Computed values

According to SevenNet-l3i5 (machine-learned potential), HfAl2PbO6 (No. 164) has a formation energy of -2.54 eV/atom. According to r2SCAN, TiRuHf2O8 (No. 21) (remark: doubtful: it includes the strain energy of another functional's geometry) has a formation energy of -2.89 eV/atom. At the LDA level, Al2ScGa3N6 (No. 157) shows a formation energy of -1.32 eV/atom. According to PBE+U, FeCd2Ge2O7 (No. 113) has a formation energy of -1.71 eV/atom. According to PBEsol, wurtzite AlN (P63mc) has a formation energy of -1.50 eV/atom. Experimentally, it has a formation enthalpy of -318 kJ/mol (298.15 K). At the PBE level, Mn2Cu2AsSb (No. 99) (remark: doubtful: it includes the strain energy of another functional's geometry) shows a formation energy of 0.08 eV/atom. According to PBEsol, CuCoHf2 (No. 123) has a formation energy of -0.25 eV/atom. According to revPBE+D3(BJ), Rb2PbSnI6 (P4/mmm) has a formation energy of -1.25 eV/atom. At the PET-OMat-S (machine-learned potential) level, BP (No. 194) shows a formation energy of 0.81 eV/atom. In experiments on BP (F-43m), the formation enthalpy is -115 kJ/mol (give or take 0.024, from β-rhombohedral boron and white phosphorus, at 298 K, by fluorine combustion calorimetry). According to PBE, PbCdSe2 (P3m1) has a formation energy of -0.48 eV/atom. According to SevenNet-0 (machine-learned potential), GeSi7C8 (No. 156) has a formation energy of -0.19 eV/atom. According to PBEsol, InGaAl2Sb4 (Cm) has a formation energy of -0.11 eV/atom. According to PBE+U, tetragonal CoBa2Si2O7 has a formation energy of -3.09 eV/atom. At the PBE+D3(BJ) level, AlBNAs (No. 25) shows a formation energy of -0.06 eV/atom. According to r2SCAN, PtWS4 (No. 10) (remark: doubtful: it includes the strain energy of another functional's geometry) has a formation energy of -0.39 eV/atom. At the PBE level, ScAgPBr (No. 160) shows a formation energy of -0.95 eV/atom.